First-principles data

Formula & Symmetry & Case & Method & Remark & Magnetic moment [μB per atom] & expt. \\
\hline
tetragonal Co$_{2}$MnGa & P4/mmm & input structure: variant 1 in space group P4/mmm & SCAN & - & 1.26 & Co2MnGa (L21 full Heusler (Cu2MnAl type), Fm-3m): saturation moment per atom = 1.012 μB (magnetometry) \\
tetragonal GdSnO & P4/nmm & - & PBEsol & - & 2.32 & - \\
monoclinic BaFe$_{2}$N$_{4}$O$_{14}$ & C2/c & - & r2SCAN & - & 0.30 & - \\
cubic Fe$_{3}$O$_{4}$ & - & - & MS-PBEl & - & 0.57 & saturation moment per atom = 0.586 μB (inverse spinel, low temperature) \\
triclinic V$_{8}$O$_{15}$ & P$\bar{1}$ & - & r²SCAN+D3(BJ) & - & 0.43 & - \\
tetragonal MnFePtNi & P4mm & pressurized to 3 GPa & rSCAN & not the ground state & 2.03 & - \\
hexagonal CrSe & P6$_{3}$/mmc & - & LDA & - & 1.32 & - \\
tetragonal Co$_{4}$Pt$_{5}$Cd & P4/mmm & same cell size and shape as Co$_{4}$Pt$_{5}$Zn & r2SCAN & - & 0.99 & - \\
tetragonal MnPd$_{2}$Ni & P4/mmm & - & PBEsol+SOC & not the ground state & 1.25 & - \\
triclinic Gd$_{2}$Co$_{2}$B$_{3}$C & P1 & - & HSE06 & - & 2.08 & - \\
orthorhombic FrKMnF$_{5}$ & Pmmm & shear strain of +5.4% between the [001] and [100] directions & r2SCAN & - & 0.00 & - \\
tetragonal Sc$_{5}$Co$_{4}$Si & P4/mmm & - & BLYP+SOC & - & 0.15 & - \\
monoclinic Cu$_{4}$CoSn$_{2}$S$_{7}$ & C2 & - & r2SCAN & not the ground state & 0.21 & - \\
trigonal Sr$_{3}$Fe$_{3}$Si$_{2}$SbO$_{14}$ & P321 & 120° spin structure & HSE06 & - & 0.00 & - \\
tetragonal C$_{12}$H$_{36}$Br$_{2}$P$_{4}$Tc & I$\bar{4}$2m & - & r²SCAN+rVV10 & - & 0.02 & - \\
monoclinic H$_{2}$MnO$_{2}$ & C2/m & - & rev-vdW-DF2 & - & 0.00 & - \\
orthorhombic CrTe$_{2}$ & Pnnm & biaxial ε$_{∥}$ = +1%, (001) plane & PBEsol & not the ground state & 0.00 & unstrained CrTe2 (P-3m1): saturation moment per atom = 0.7 μB (magnetisation) \\
tetragonal V$_{2}$GaS$_{4}$ & I4$_{1}$/amd & uniaxial [110] strain of -1% & PBEsol & - & 0.00 & - \\
orthorhombic FePtNi$_{3}$ & Cmcm & same cell size and shape as FeCoNi$_{3}$ & SOGGA & - & 0.94 & - \\
tetragonal Y$_{2}$FeAu & P4/mmm & biaxial ε$_{∥}$ = -1.5%, (001) plane & r2SCAN & doubtful & 0.47 & - \\
triclinic Fe$_{3}$As$_{2}$O$_{8}$ & P$\bar{1}$ & biaxial ε$_{∥}$ = +2%, (001) plane & r²SCAN+rVV10 & - & 0.92 & - \\
trigonal Ti$_{2}$V$_{2}$SSe$_{7}$ & P3m1 & same cell size and shape as Ti$_{2}$Mo$_{2}$SSe$_{7}$ & rev-vdW-DF2 & - & 0.14 & - \\
rhombohedral YCoF$_{6}$ & R$\bar{3}$ & same cell size and shape as InCoF$_{6}$ & rMS-RPBEl & - & 0.50 & - \\
tetragonal MnFePdNi$_{5}$ & P4/mmm & - & PBEsol & - & 1.20 & - \\
hexagonal Co$_{3}$Ni & P$\bar{6}$m2 & pressurized to 8 GPa & r2SCAN & - & 1.49 & - \\
trigonal PbMoF$_{6}$ & P312 & uniaxial [0001] strain of -1.5% & LAK & - & 0.25 & - \\
orthorhombic U$_{2}$CoPtSn & Pmc2$_{1}$ & - & OFR2 & - & 0.54 & - \\
trigonal PtCo$_{2}$Pd & P3m1 & - & PBEsol & - & 1.03 & - \\
rhombohedral Rh$_{2}$CoPtAl$_{4}$ & R$\bar{3}$m & biaxial ε$_{∥}$ = +1%, (0001) plane & PBEsol & - & 0.12 & - \\
rhombohedral V$_{3}$ZrS$_{8}$ & R$\bar{3}$m & - & mTASK & - & 0.25 & - \\
tetragonal Ru$_{4}$Ni$_{5}$ & I4/mmm & same cell size and shape as Ru$_{4}$Ir$_{5}$ & HSE06 & - & 1.50 & - \\
Mn3Si & Fm-3m & +1% biaxial strain in the (001) plane & MVS & - & 1.78 & - \\